Computed values

rhombohedral BaPdCdGa [No. 160], +1% uniaxial strain along [0001]; DFT (r2SCAN); atomic volume: 26.6 Å³ per atom
rhombohedral CaCuF6 [No. 148], -0.8% biaxial strain in the (0001) plane; SevenNet-l3i5 (machine-learned potential); atomic volume: 13.9 Å³ per atom
orthorhombic ordered Al0.5Ga0.5N [No. 26]; DFT (PBEsol); atomic volume: 10.9 Å³ per atom
monoclinic In2SnBi2 [No. 12], -0.5% biaxial strain in the (100) plane; PET-MAD-S 1.6 (machine-learned potential) (remark: doubtful: it relaxed to a cell whose proportions differ from the given one's by over 8%); atomic volume: 29.7 Å³ per atom
rhombohedral ZrSi3Ge4 [No. 160]; DFT (r2SCAN); atomic volume: 23.1 Å³ per atom
In2S2Se [Cc]; DFT (r2SCAN); atomic volume: 28.2 Å³ per atom
BeHgZnTe3 [Imm2]; MACE-MPA-0 (machine-learned potential); atomic volume: 29.4 Å³ per atom
orthorhombic MgCu2SiS4 [No. 31]; DFT (r2SCAN); atomic volume: 18.6 Å³ per atom; vs measured: volume = 18.83 Å³/atom (293 K, diffraction)
trigonal HgPbSnSe3 [No. 156]; DFT (PBEsol); atomic volume: 25.8 Å³ per atom
tetragonal ScSnTe [No. 129]; r2SCAN+SOC; atomic volume: 25.3 Å³ per atom
tetragonal ordered In0.5Ga0.5Sb0.5P0.5 [No. 129]; HISS; atomic volume: 22.6 Å³ per atom
monoclinic SrTaP2O8 [No. 12], +1% biaxial strain in the (001) plane; hybrid DFT (HSE06); atomic volume: 13.9 Å³ per atom
Cd2ZrO4 [Imma]; SevenNet-0 (machine-learned potential); atomic volume: 14.8 Å³ per atom
rhombohedral NiAlH6 [No. 148]; PET-OMat-S (machine-learned potential); atomic volume: 8.0 Å³ per atom
orthorhombic In5As3SO2 [No. 25]; DFT (r2SCAN); atomic volume: 26.3 Å³ per atom
triclinic ordered SrBr0.25Cl0.75I [No. 1]; rVV10; atomic volume: 39.1 Å³ per atom